Simulation summary

Formula  Space group  Case  Theory  Remark  Result
GdTa3O9  #11  -  an estimate of Ce³⁺'s light (PBEsol ΔSCF and a learned potential's force constants)  -  estimated Stokes shift of Ce³⁺ 0.44 eV; estimated width of each of Ce³⁺'s two emission bands at 300 K 299 meV
skutterudite Sn3Ir2Te3  #148  -  r2SCAN+rVV10  -  shear modulus 59 GPa; Young's modulus 147 GPa
Ba4Mg(CN2)4F2  #14  -  an estimate of Ce³⁺'s light (PBEsol ΔSCF and a learned potential's force constants)  -  estimated Stokes shift of Ce³⁺ 0.39 eV; estimated width of each of Ce³⁺'s two emission bands at 300 K 255 meV
SnTe3(11-26) surface  #166  -  DFT (r2SCAN)  perhaps lowered by a distortion  surface energy 0.0 J/m2
TiMn6Ge6  #191  -  DFT (r2SCAN)  -  bulk modulus 142 GPa
(NO)2(S2O7)  #15  start: HSE06  GW (G0W0@HSE06)  -  calculated band gap 5.1 eV
FeB-type lanthanum monosilicide  #62  -  r2SCAN, with faces that a learned potential relaxed and DFT didn't  -  formation energy of a 5 nm particle, from slabs that a learned potential relaxed and DFT didn't -0.564 eV per atom
ZnSnF4  #15  -  hybrid DFT (HSE06)  -  calculated least direct gap 4.11 eV
Hf3Cu2Sn  #129  -  DFT (r2SCAN)  -  volume 19 Å³/atom
Pr3Sm2Ge3(10-10) surface  #193  -  DFT-PBEsol  -  surface energy 1.1 J/m2
KCuO2 (potassium cuprate(III))  #62  -  r2SCAN+U  -  density 3.16 g/cm³; energy above competing phases 16 meV/atom
Lu3CuS5  #10  neutral S monovacancy, S-rich conditions  r2SCAN+rVV10  -  formation energy 3.0 eV